Computed values

Compound	Symmetry	Case	Functional	Mean atomic volume [Å3/atom]	measured
KNaTeBr6	P312, No. 149	-	GGA-PBEsol	36.0	-
Si5C3SnGe	Cm, No. 8	-	r²SCAN	14.1	-
Sb2Se2Te	R-3m	at 6 GPa	rev-vdW-DF2	25.9	Sb2Se2Te (R3m) at ambient pressure: volume = 28.79 Å³/atom (diffraction)
η-AuSn4	Ccce, No. 68	-	HSE03+SOC	25.4	AuSn4 (Aea2): volume = 24.84 Å³/atom (diffraction)